RPBE run on fluorite-type PtAl2 (space group Fm-3m), -1% biaxial strain in the (001) plane finished: volume = 17.9 Å³/atom [measured: unstrained PtAl2 (Fm-3m): volume 17.20 Å³/atom (diffraction)]
PBEsol run on In2Si2O7 (space group C2/m), under uniaxial strain of -2.4% in the [100] direction finished: electron effective mass = 0.36 m_e
MS2 run on MgCdGa2Al2O8 (space group Imm2), under uniaxial strain of -2% in the [100] direction finished: electron effective mass = 0.29 m_e
PBE run on InGaPSb (space group Pmm2) finished: lowest optical phonon at the zone centre (negative if imaginary) = 55.61 cm⁻¹
PET-MAD-S 1.6 (machine-learned potential) run on Zr5Nb (space group Pmmm) finished: formation energy = 0.12 eV/atom
r²SCAN run on Nb2Ti6Si7Ge (space group Pmmm), under 4 GPa pressure finished: lattice constant a = 3.579 Å, lattice constant b = 4.306 Å, lattice constant c = 15.12 Å, density = 5.290 g/cm³, mean distance to the nearest neighbour = 2.589 Å, shortest distance from Si to its first shell of neighbours = 2.548 Å
PET-MAD-S 1.6 (machine-learned potential) run on WC-type NbN (space group P-6m2) finished: volume = 11.0 Å³/atom [measured: volume 10.44 Å³/atom (diffraction)]
PBE run on GeSb (space group Pm-3m) finished: density of states within about 0.2 eV of the Fermi level = 0.537 states/eV per atom, mean Fermi velocity = 14.02 10⁵ m/s